Computed values

Calculations on Cs2AlGaC4O12 [P-1] (-2% uniaxial strain along [100]) with r2SCAN meta-GGA yield a theoretical band gap of 4.86 eV.
Calculations on manganese(III) sulfide (Mn2S3) [R-3c] (at 4.5 GPa) with HSE06 hybrid DFT yield a largest spin moment on one atom of 3.335 μB.
Calculations on TaCo [Immm] with DFT (PBEsol) yield a transverse speed of sound in a polycrystal of 2.344 km/s and an elastic Debye temperature of 325.9 K.
With DFT (PBEsol), we obtain for a freestanding sheet of AlB3N2P2 an electron affinity of 3.75 eV.
With SOGGA11, we obtain for BaZnPb2 [I4/mmm] (+1% uniaxial strain along [110]) a volume of 30.6 Å³ per atom.
Calculations on ordered TiI2.5Br0.5 [Cm] with rVV10 yield a formation energy of -1.20 eV per atom.
With PBEsol+DMFT, we obtain for RbAgRuCl6 [P312] (on the lattice of KAgRuCl6) a largest lasting moment of a d shell in the paramagnet of 1.744 μB and a largest instantaneous moment of a d shell of 2.122 μB.
With revTPSS, we obtain for manganese selenate (MnSeO4) [Cmcm] a largest spin moment on one atom of 4.463 μB. In experiments on it, the ordered moment is 4.76 μB (α, NiSO4 type, for Mn, 5 K, neutron diffraction).
Calculations on MnPt3Ni4 [P4/mmm] (-1% biaxial strain in the (001) plane) with PBEsol+DMFT (remark: not the ground state) yield a theoretical band gap of 0.00 eV.
Calculations on Mo2SnSe6 [Cm] (-2.4% biaxial strain in the (001) plane) with r²SCAN+D3(BJ) yield a lattice constant a of 12.64 Å, a lattice constant b of 3.339 Å, a lattice constant c of 10.34 Å, a density of 6.704 g/cm³, a mean distance to the nearest neighbour of 2.556 Å and a shortest distance from Mo to its first shell of neighbours of 2.497 Å.
Calculations on Be4Zn2Se5Te [P3m1] (+1% biaxial strain in the (0001) plane) with PET-OMAD-S (machine-learned potential) yield a volume of 19.9 Å³ per atom.
With r2SCAN meta-GGA, we obtain for Ni3In4Sn [P4mm] a formation energy of -0.06 eV per atom.
With TM, we obtain for Nb4GaC2P [P-6m2] (at 3 GPa) a density of states within about 0.2 eV of the Fermi level of 0.366 states/eV per atom.
Calculations on C4H6N6S3 [C2/c] with r²SCAN+D3(BJ) (remark: doubtful) yield a lattice constant c of 7.881 Å.
Calculations on inverse spinel ferrosoferric oxide with r2SCAN meta-GGA yield a lattice constant a of 8.350 Å, a density of 5.284 g/cm³, a mean distance to the nearest neighbour of 1.925 Å, a shortest distance from Fe to its first shell of neighbours of 1.875 Å and a longest distance from Fe to its first shell of neighbours of 2.049 Å. When it is measured, a = 8.37 Å (inverse spinel, X-ray diffraction) and the density is 5.2 g/cm³ (magnetite, synthetic).
Calculations on TaNiCo4 [F-43m] with DFT (PBEsol) yield a spin polarisation near the Fermi level of -66.24 % and a largest spin moment on one atom of 0.968 μB.
With HISS, we obtain for CoNi4Cu3 [P2/m] (+2% biaxial strain in the (001) plane, other dimensions held) a theoretical band gap of 0.00 eV.
Calculations on TiAg [P4/mmm] with EAM (force field) yield a volume of 17.7 Å³ per atom. When TiAg (P4/mmm) is measured, the volume is 17.17 Å³/atom (diffraction).
With AM05, we obtain for Fe3Ge [Fm-3m] (no spin) a density of states within about 0.2 eV of the Fermi level of 3.132 states/eV per atom, a mean Fermi velocity of 1.009 10⁵ m/s and an energy relative to the ferromagnetic start of 317.9 meV per Fe atom.
Calculations on Ni2Si [Fm-3m] (on the lattice of Pd2Si) with HSE06 hybrid DFT yield a theoretical band gap of 0.00 eV. Experimentally, unstrained Ni2Si (Pnma) has a band gap of 0 eV (metallic, no gap).
Calculations on LaRuIrAsP [Imm2] with r²SCAN+SOC yield a density of states within about 0.4 eV of the Fermi level of 0.471 states/eV per atom and an energy relative to the C2221 order of -5.346 meV/atom.
Calculations on TaPd2Ni [I4/mmm] with PET-OMat-S (machine-learned potential) yield a lowest optical phonon at the zone centre (negative if imaginary) of 129.6 cm⁻¹.
With DFT (PBEsol), we obtain for neptunium disilicide (NpSi2) [C2/c] a shortest distance from Np to its first shell of neighbours of 2.963 Å and a longest distance from Np to its first shell of neighbours of 3.056 Å.
Calculations on W2MnPd9 [P4/mmm] with r2SCAN meta-GGA yield a density of states within about 0.4 eV of the Fermi level of 0.647 states/eV per atom, a spin polarisation near the Fermi level of 48.97 %, a shear modulus (Hill average) of 84.35 GPa, a Young's modulus (Hill average) of 222.2 GPa, an elastic constant C11 of 286.6 GPa and an elastic constant C12 of 166.4 GPa.